Computed values

formula	space group	case	functional	remark	result	expt.
Hg2 Mg1 S4 Zn1	R3m	-	HISS	-	computed band gap 2.0 eV	-
In1 O4 W1	Cmmm	-	MACE-MPA-0 (machine-learned potential)	doubtful: it relaxed to a cell whose proportions differ from the given one's by over 8%	bulk modulus 182 GPa	-
Ag2 Al1 Ga1 O4	Pmma	-	r²SCAN	-	computed band gap 1.5 eV	-
KCdP	P63/mmc	-	r²SCAN+rVV10+SOC	-	mean electron mass 0.09 electron masses	-
γ'-molybdenum monocarbide	P6₃/mmc	at 8 GPa	LDA	-	density of states within about 0.2 eV of the Fermi level 0.347 states/eV per atom	-
Pd2 Pt1 Ti1	Cmcm	-	AM05	-	density of states within about 0.2 eV of the Fermi level 0.350 states/eV per atom	-
Lu3 Mg1 O1	R3̄m	lattice fixed to that of MgGd₃O	GGA-PBEsol	-	density of states within about 0.4 eV of the Fermi level 0.761 states/eV per atom; highest zone-centre vibration of the computed cell 285.0 cm⁻¹	-
Ga4 O8 Si1	C2/m	biaxially strained by +3% in the (001) plane	r²SCAN	-	volume 11 Å³ per atom	-
Pb2 S2 Se1 Sn2 Te1	Cm	-	LDA	-	highest zone-centre vibration of the computed cell 189.4 cm⁻¹	-
Ca1 H6 Lu1 Na1	P6̄	at 5 GPa	GGA-PBEsol	without LO-TO splitting	top optical phonon 1303 cm⁻¹	-
Ca4 Cl1 I1 N2	R3̄m	-	GGA-PBEsol	-	mean electron mass 0.55 electron masses	-
TiCoIrSn	I-4m2	-	HSE06	-	computed band gap 0.0 eV	-
full-Heusler MnPd₂Ge	-	-	HSE06	-	energy of formation -0.6 eV per atom	-
zirconium germanate (ZrGeO₄)	Cmmm	-	LDA	without LO-TO splitting	top optical phonon 801 cm⁻¹	ZrGeO4 (I41/a): highest zone-centre phonon 802 cm⁻¹ (powder, Raman spectroscopy)
Na4Ag2Br5Cl	Cmmm	-	r²SCAN	-	mean electronic relative permittivity 3.344; long-wavelength refractive index (mean over directions) 1.829	-
2H-tungsten ditelluride	P6₃/mmc	uniaxially strained by +1.6% along [0001]	r²SCAN+rVV10	-	mean transverse strain -0.094 %	-
Cl6 Li2 Rb1 Y1	R3̄	[0001], [11̄00] shear strain component = +3.6%	HSE06	-	computed band gap 6.7 eV	-
Cs1 Sc1 Te2	P6₃/mmc	-	MACE-MPA-0 (machine-learned potential)	-	energy of formation -1.3 eV per atom	-
HgP2	P-3m1	-	RPA@r²SCAN	-	energy of formation 0.0 eV per atom	-
F6 Hf1 Li1 Na1	P312	-	PBEsol+SOC	-	computed smallest direct gap 7.572 eV	-
Bi1 Sb3	R3̄m	-	SOGGA	without LO-TO splitting	top optical phonon 133 cm⁻¹	-
aluminum monoxycarbide (Al₂CO)	P4̄m2	-	GGA-PBEsol	-	mean electron mass 0.26 electron masses	-
barium sulfide (BaS)	P6₃/mmc	-	PET-OMAD-S (machine-learned potential)	-	shear modulus (Hill average) 21.03 GPa; Young's modulus (Hill average) 54.03 GPa; elastic constant C11 62.33 GPa; elastic constant C12 34.27 GPa; elastic constant C13 21.92 GPa; elastic constant C33 97.62 GPa	-
MgTiN2	R-3m	+2% biaxial strain in the (0001) plane	MGGAC	-	computed band gap 1.0 eV	-